Computed values

| formula | symmetry | case | theory | remark | volume [Å³/atom] | experiment |
|---|---|---|---|---|---|---|
| Se | Cmme | at 6 GPa | r2SCAN+rVV10 | - | 21.7 | Se (P21/c) at ambient pressure: volume 29.81 Å³/atom (299 K, diffraction) |
| FeCo₂Pt₃ | Cm | - | MACE-MPA-0 (machine-learned potential) | doubtful | 13.8 | - |
| hunchunite (Au₂Pb) | - | biaxial ε_∥ = -1.5%, (001) plane | PET-OMat-S (machine-learned potential) | - | 22.2 | unstrained Au2Pb (Fd-3m): volume 20.75 Å³/atom (diffraction) |
| V₃B₄ | Immm | external pressure of 6 GPa | PET-OMAD-S (machine-learned potential) | - | 8.2 | V3B4 (Immm) at ambient pressure: volume 8.62 Å³/atom (295 K, diffraction) |
| VTa₃C₃Si | R3m | - | PBEsol | - | 11.8 | - |
| BaMg5Cd2 | Immm | - | MACE-MPA-0 (machine-learned potential) | - | 27.6 | - |
| Pb₄SnSe₂Te₃ | R3m | external pressure of 4 GPa | PBEsol | - | 28.8 | - |
| Zn₂WMoN₄ | P6̄m2 | - | r2SCAN | - | 9.9 | - |
| NiPt₃S₄ | Fmmm | - | GFN1-xTB (tight binding) | doubtful: it relaxed to a cell whose proportions differ from the given one's by over 8% | 18.0 | - |
| Nb₂Co₃Al | P4/mmm | biaxial ε_∥ = +4.5%, (110) plane | r2SCAN | - | 13.4 | - |
| Ca₂MnI₆ | P3̄1m | - | LDA | - | 35.1 | - |
| SrPbGe₂O₆ | Fm3̄m | - | r2SCAN | - | 11.2 | - |
| Pb₃HgTe₄ | P4/mmm | external pressure of 8 GPa | PET-MAD-S 1.6 (machine-learned potential) | - | 29.0 | - |
| Rb₂Pb₂AsP | R3m | - | HSE06 | - | 34.7 | - |
| HfTi₂N | Cmmm | - | PBEsol | - | 14.4 | - |
| Fe3Co3Pt2 | P4mm | - | PBEsol | - | 12.0 | - |
| Nb3Si2 | P4/mbm | -2% biaxial strain in the (110) plane | PBEsol | - | 15.2 | - |
| Sr₄Pd₈Bi₃Sb | Fmm2 | biaxial ε_∥ = +1.5%, (010) plane | PBEsol | - | 23.9 | - |
| Sc2Se3 | Fddd | +1% biaxial strain in the (001) plane | SG4 | - | 23.5 | - |
| WMo₂S₂Se₄ | Cm | - | HSE06+D3 | - | 19.4 | - |
| InBi2 | P6/mmm | +0.8% uniaxial strain along [1-100] | optB88-vdW | - | 33.4 | - |
| PtCu₁₅ | P6̄m2 | - | HSE12s | - | 12.4 | - |
| Hf₃Sc₃Ru₄Ir₂ | P4/mmm | - | r2SCAN+rVV10 | - | 16.5 | - |
| CaAg2Ge2 | I4/mmm | +4.5% biaxial strain in the (001) plane | TM | - | 20.6 | unstrained CaAg2Ge2 (I4/mmm): volume 20.49 Å³/atom (diffraction) |
| GaFe | Pm3̄m | - | PBEsol | - | 11.6 | GaFe (R-3m): volume 13.33 Å³/atom (diffraction) |
| Mn₂Ir₄GaAl | P4/mmm | - | r2SCAN+rVV10 | - | 13.6 | - |
| CO₂ | C2/c | - | rVV10 | - | 15.2 | CO2 (Pa-3): volume 14.82 Å³/atom (150 K, diffraction) |
| BaTl₂O₄ | Cmcm | [001] axis strained uniaxially by +1.5% | PET-OMAD-S (machine-learned potential) | - | 15.6 | - |
| FePdS₂ | P6̄m2 | external pressure of 16 GPa | HSE06 | doubtful | 14.1 | - |
| Zn₃P₂O₈ | Cmce | - | PET-OMat-S (machine-learned potential) | - | 11.9 | Zn3P2O8 (C2/c): volume 12.80 Å³/atom (diffraction) |
| FeIr₃Pd₃ | Cm | - | PBEsol | not the ground state | 13.9 | - |
| Fe6PtPd | C2/m | P4/mmm order | PBEsol | - | 12.4 | - |